| Compound | Space group | Case | Functional | Remark | Result | experiment |
|---|---|---|---|---|---|---|
| Bi1 Li1 Mo1 O6 | Imma | - | DFT-PBEsol | - | formation energy -1.46 eV per atom | - |
| Mo3 S8 W1 | Pmm2 | - | PET-OMAD-S+D3(BJ) (machine-learned potential) | - | formation energy -1.08 eV per atom | - |
| NiAs-type TiS | - | +0.5% strain applied along the [0001] axis | MS2 | - | calculated bandgap energy 0.00 eV | - |
| Cu2HgSnS4 | Pmn21 | - | PBE+U | doubtful: it includes the strain energy of another functional's geometry | total-energy difference E − E_I-42m 4.68 meV per atom | - |
| Al1 In5 P6 | Cm | - | DFT-PBE | - | electron effective mass m* 0.07 m0 | - |
| Si8 W3 Zr1 | Amm2 | - | DFT (r2SCAN) | - | DOS within ~0.4 eV of E_F 0.398 states/eV per atom | - |
| Mo1 Nb1 S6 W1 | Cm | (100) plane strained biaxially by -1% | PBE+D3(BJ) | - | DOS within ~0.2 eV of E_F 0.347 states/eV per atom; strain energy 1.901 meV per atom; mean in-plane stress σ_∥ (positive = tensile) -1.589 GPa | - |
| Ba2TiSnO6 | P4/mmm | +1% biaxial strain in the (001) plane | CHGNet 0.3.0+D3(BJ) (machine-learned potential) | - | strain energy 2.339 meV per atom; mean in-plane stress σ_∥ (positive = tensile) 2.696 GPa | - |
| Li2 O7 Sr1 V2 | Cmcm | - | PBE+U | - | magnetic moment per atom 0.00 μB per atom | - |
| Mo1 N2 Zr1 | R-3m | - | PET-OMat-S (machine-learned potential) | without LO-TO splitting | maximum zone-center phonon frequency (no LO-TO splitting) 551 cm-1 | - |
| Ba1 Mn1 Sn2 | I4/mmm | - | DFT-PBEsol | - | V/N 29.3 Å³/atom | - |
| B2 MgAg | Pm-3m | - | DFT (r2SCAN) | - | c44 55.02 GPa; ν_H 0.306; isotropic aggregate V_P 4.314 km/s; transverse sound velocity v_t of the polycrystalline aggregate 2.280 km/s; Debye temperature Θ_D from the average sound velocity 289.7 K | C44 = 47.55 GPa (single crystal, 300 K, ultrasonic pulse-echo) |
| Fe1 O4 P1 | Cmcm | (001) plane strained biaxially by +2% | revTPSS | - | magnetic moment per atom 0.83 μB per atom | - |
| Al12 Mo2 Nb1 Ta1 | Pmmm | - | DFT-PBEsol | - | formation energy -0.32 eV per atom | - |
| SrPbTi2O6 | I-42m | +1% biaxial strain in the (001) plane, other dimensions held | DFT-PBEsol | - | mean distance to the closest neighbouring atom 2.112 Å; shortest Sr–neighbor distance in the first coordination shell 2.687 Å; longest center-to-vertex distance in the Sr coordination polyhedron 2.874 Å | - |
| InGaNAs | P3m1 | - | PET-MAD-S 1.6 (machine-learned potential) | - | c44 30.32 GPa; ν_H 0.377; H_V (empirical estimate) 3.169 GPa; isotropic aggregate V_P 4.214 km/s; transverse sound velocity v_t of the polycrystalline aggregate 1.873 km/s; Debye temperature Θ_D from the average sound velocity 235.9 K | - |